Simulation summary

DFT (r2SCAN) predicts that In4N3As [Pm, No. 6] has a calculated band gap Eg of 0.00 eV. DFT (r2SCAN) predicts that MgAuZn2Se4 [I-42m] (+1.2% biaxial strain in the (001) plane) has a lowest ω_opt(Γ) (< 0 if imaginary) of 35.40 1/cm. MACE-MPA-0 (machine-learned potential) predicts that Zr3NiO [Cmcm, No. 63] (biaxially strained by +2% in the (001) plane) has a lowest ω_opt(Γ) (< 0 if imaginary) of 55.78 1/cm. rev-vdW-DF2 predicts that Ca3Sn2PbSe6 [C2/m, No. 12] has a volume of 27.7 Å³/atom. PET-MAD-S 1.6 (machine-learned potential) gives ordered Ge0.5Si0.5O2 [Cmmm, No. 65] (biaxially strained by +2% in the (001) plane) an elastic strain energy of 8.881 meV atom⁻¹ and a mean biaxial stress (tension positive) of 7.910 GPa. In the lab, Sb2S3 (Pnma) shows a = 11.311, b = 3.839, c = 11.223 Å (diffraction, on the paper's own axes) and a density of 4.63 g/cm³ (stibnite, calculated from X-ray cell). HSE06+D3 gives stibnite (antimony sulfide) a lattice parameter a of 11.55 Å, a length of lattice vector b of 3.811 Å, a length of lattice vector c of 11.19 Å, a mass density of 4.581 g/cc, a ⟨dNN⟩ of 2.485 Å and a shortest bond length from Sb to its first coordination sphere of 2.447 Å. optB88-vdW gives GaSBr [Pmn21, No. 31] a lowest ω_opt(Γ) (< 0 if imaginary) of 43.88 1/cm. r2SCAN+D3(BJ) gives YCuS2 [P-421m, No. 113] an ε∞ (isotropic average) of 7.447 and a static refractive index n(0) averaged over directions of 2.729. hybrid DFT (HSE06) gives ordered Mg0.6Zn0.4S0.8Te0.2 [P1, No. 1] (remark: doubtful: it includes the strain energy of another functional's geometry) a formation energy referenced to the I-4 phases of Zn5S4Te and Mg5S4Te of 15.75 meV atom⁻¹. MACE-MPA-0 (machine-learned potential) gives iridium monoboride (IrB) [Pnma, No. 62] a heat of formation of -0.21 eV atom⁻¹. DFT-PBEsol predicts that Ca2SnTe3 [Immm] (+1% uniaxial strain along [010]) (remark: doubtful) has an ε∞ (isotropic average) of 12.21 and a static refractive index n(0) averaged over directions of 3.494. Experiment gives CsCl (Pm-3m) a band gap of 8.2 eV. DFT (r2SCAN) predicts that cesium chloride (CsCl) [P63/mmc, No. 194] has a calculated band gap Eg of 5.42 eV. DFT (r2SCAN) gives In5N4P [R3m] (at 10 GPa) a dilatation ΔV/V of -7.064 %. WC gives Ca3InO [Pm-3m] a volume of 22.4 Å³/atom. DFT (LDA) gives Rb2TeO2F4 [I4/m, No. 87] (-1.6% strain applied along the [001] axis) a volume of 16.2 Å³/atom. DFT (LDA) gives YPtAuAg [I-4m2, No. 119] a D(E) averaged from about 0.2 eV below to about 0.2 eV above EF of 0.327 states/eV per atom and an average Fermi velocity of 6.097 10⁵ m/s. hybrid DFT (HSE06) predicts that ordered Sc0.25Ga0.5Al0.25N [P-4m2, No. 115] has a calculated lowest direct bandgap of 3.798 eV. DFT (r2SCAN) gives Zr2AgAuZn2 [P-6m2, No. 187] (external pressure of 5 GPa) (remark: without LO-TO splitting) a top zone-centre optical mode of 239 1/cm. DFT-PBEsol predicts that LaZnSi [I41md, No. 109] has a lowest ω_opt(Γ) (< 0 if imaginary) of 98.50 1/cm, a ρab (phonon-limited, 300 K) of 118.4 μΩ cm, a c-axis ρe-ph at 300 K of 111.5 μΩ cm, a dimensionless electron–phonon coupling λel-ph of 1.016 and a mean free path le of conduction electrons at 300 K of 1.992 nm. DFT (r2SCAN) predicts that Zn3SnS2Se2 [Cmmm, No. 65] has a mass density of 5.729 g/cc, a ⟨dNN⟩ of 2.608 Å, a lattice parameter a of 7.679 Å, a length of lattice vector b of 10.57 Å, a length of lattice vector c of 3.833 Å and an avg. NN distance at the Zn site (6 neighbors) of 2.655 Å. PET-OMat-S (machine-learned potential) gives Au3Ag2Sn [R32, No. 155] a heat of formation of -0.07 eV atom⁻¹. hybrid DFT (HSE06) gives CuSiAsTe [R3m, No. 160] (remark: without LO-TO splitting) a top zone-centre optical mode of 387 1/cm. EAM (force field) gives hcp magnesium [P63/mmc, No. 194] (-3.6% strain applied along the [11-20] axis) an elastic strain energy of 5.015 meV atom⁻¹ and a σ_uniaxial (tensile > 0) of -1.839 GPa. r2SCAN+D3(BJ) predicts that selenium disulfide (SeS2) [C2, No. 5] (remark: doubtful: two programs disagree under rev-vdW-DF2) has a length of lattice vector b of 4.335 Å. DFT (LDA) predicts that Rh7Ga [Fm-3m, No. 225] has a D(E) averaged from about 0.2 eV below to about 0.2 eV above EF of 1.066 states/eV per atom. PBEsol+SOC gives Cs2NiO2 [I4/mmm, No. 139] a largest local magnetic moment (spin contribution) of 1.191 μB and a largest magnitude of the atomic orbital moment μL of 0.013 μB. In experiments on unstrained BeO (wurtzite, P63mc), the band gap is 10.6 eV. LDA (VWN) predicts that wurtzite beryllium oxide [P63mc, No. 186] (-2.25% strain applied along the [0001] axis) has a calculated lowest direct bandgap of 7.647 eV. hybrid DFT (HSE06) predicts that Y2AsTe [R3m, No. 160] has a calculated band gap Eg of 0.00 eV. DFT (LDA) gives Si3C [Imm2] (-3% biaxial strain in the (001) plane) a calculated band gap Eg of 0.00 eV. hybrid DFT (HSE06) gives NbCo2Cu [Fm-3m, No. 225] (remark: doubtful: a missing or small moment may come from starting with too little spin, or none) a lowest ω_opt(Γ) (< 0 if imaginary) of 211.1 1/cm. DFT-PBEsol predicts that Ta2V2WCr [P4mm, No. 99] (remark: without LO-TO splitting) has a top zone-centre optical mode of 297 1/cm. PET-OMat-S+D3(BJ) (machine-learned potential) predicts that β-cristobalite silica [I-42d, No. 122] (+3% [110]/[001] shear strain) has a lowest ω_opt(Γ) (< 0 if imaginary) of 147.8 1/cm.